[r²SCAN] ZnGeN2 (Ima2, orthorhombic): volume = 13.5 Å³/atom; vs measured: ZnGeN2 (Pna21): volume = 11.40 Å³/atom (diffraction)
[r²SCAN] GeBiSbTe4 (I-4m2): formation energy from the elements = -0.02 eV atom⁻¹
[r²SCAN] Al2AsSb (P3m1, trigonal): theoretical minimum vertical band gap = 0.688 eV
[revPBE] Sr2Pd4As2SbP (P4mm): D(E) averaged from about 0.2 eV below to about 0.2 eV above E_F = 0.426 states/eV per atom
[r²SCAN] Sb2O3 (P42/mcm, tetragonal), on the lattice of Y2O3: average distance from each atom to its closest neighbor = 2.308 Å, average of the 6 shortest interatomic distances from the Sb site = 2.327 Å
[revPBE+D3(BJ)] In2AuSb3 (P-3m1, trigonal): theoretical VBM–CBM gap = 0.00 eV
[AM05] RhNiAl2 (P4/mmm): D(E) averaged from about 0.2 eV below to about 0.2 eV above E_F = 0.419 states/eV per atom, Fermi-surface average of v_F = 4.781 10⁵ m/s
[PET-OMAD-S+D3(BJ) (machine-learned potential)] CdZnSSe (P3m1, trigonal) (remark: without LO-TO splitting): maximum zone-center phonon frequency (no LO-TO splitting) = 290 cm⁻¹